Calculated properties

DFT (PBEsol) predicts that orthorhombic HfZr₃NbN₅ [Imm2] has a volume of 11.5 Å³ per atom.

DFT (PBE) predicts that NbWO4 [Cmmm] has a volume of 11.7 Å³ per atom.

DFT (PBE) predicts that CoPt2Ni [Pmmm] has a volume of 13.4 Å³ per atom.

Experiment gives InTe (Fm-3m) a volume of 29.22 Å³/atom (diffraction). PET-OMAD-S (machine-learned potential) predicts that monoclinic InTe [C2/m] has a volume of 29.9 Å³ per atom.

DFT (PBE) gives δ-Al₃Ni₂ [P3̄m1] a volume of 13.9 Å³ per atom.

DFT (PBE) gives β-Ge3N4 [P63/m] a volume of 12.7 Å³ per atom.

Experimentally, BeF2 (P6222) has a volume of 12.43 Å³/atom (diffraction). DFT (PBEsol) gives β-quartz-type BeF₂ a volume of 12.3 Å³ per atom.

DFT (PBEsol) predicts that monoclinic Ga₄PN₃ [Cm] (remark: doubtful: it relaxed to a cell whose proportions differ from the given one's by over 8%) has a volume of 13.7 Å³ per atom.

PBE+D3 predicts that CsKF2 [P4/mmm] has a volume of 24.5 Å³ per atom.

As measured, FeB (Pnma) has a volume of 8.23 Å³/atom (300 K, diffraction). DFT (PBE) predicts that β-FeB [Pnma] has a volume of 7.9 Å³ per atom.

Measurements on BN (F-43m) find a volume of 5.91 Å³/atom (diffraction). SevenNet-l3i5 (machine-learned potential) predicts that c-BN has a volume of 5.9 Å³ per atom.

revTPSS predicts that cubic ordered Hf₀.₂₅Zr₀.₇₅N [Pm3̄m] has a volume of 11.9 Å³ per atom.

In experiments on SrRuO3 (Pnma), the volume is 12.08 Å³/atom (diffraction). MACE-MPA-0 (machine-learned potential) predicts that tetragonal SrRuO₃ [I4/mcm] has a volume of 12.5 Å³ per atom.

MACE-MPA-0+D3(BJ) (machine-learned potential) predicts that Hf4Si3GeO16 [P-43m] has a volume of 23.8 Å³ per atom.

GFN1-xTB (tight binding) predicts that monoclinic ordered Sn₀.₂Si₀.₈C [Cm] has a volume of 11.6 Å³ per atom.

MACE-MPA-0 (machine-learned potential) predicts that rhombohedral GeSb₂Se₂Te₂ [R3̄m] has a volume of 27.7 Å³ per atom.

rigid-ion Morse (force field) predicts that rhombohedral MnNiTi₂O₆ [R3] (remark: not the ground state) has a volume of 10.8 Å³ per atom.

Experiment gives Au4Al (P213) a volume of 16.59 Å³/atom (diffraction). PET-OMat-S (machine-learned potential) predicts that rhombohedral Au₄Al [R3̄m] has a volume of 17.8 Å³ per atom.

SevenNet-l3i5 (machine-learned potential) predicts that rhombohedral ordered GaAl₀.₅In₀.₅O₃ [R3] has a volume of 10.4 Å³ per atom.

In experiments on LiP5 (Pna21), the volume is 18.74 Å³/atom (diffraction). DFT (PBE) gives orthorhombic LiP₅ [Pna2₁] a volume of 19.4 Å³ per atom.

PET-OMat-S (machine-learned potential) gives cubic Ni₂CuZn [Fm3̄m] a volume of 11.6 Å³ per atom.

DFT (PBEsol) gives triclinic As₃PNb₄O₁₆ [P1] a volume of 13.0 Å³ per atom.

Experimentally, WO3 (P21/c) has a volume of 13.22 Å³/atom (diffraction). DFT (PBE) predicts that cubic WO₃ [Pm3̄m] has a volume of 14.0 Å³ per atom.

When InAs (F-43m) is measured, the volume is 27.79 Å³/atom (diffraction). DFT (PBEsol) gives ZB InAs a volume of 28.3 Å³ per atom.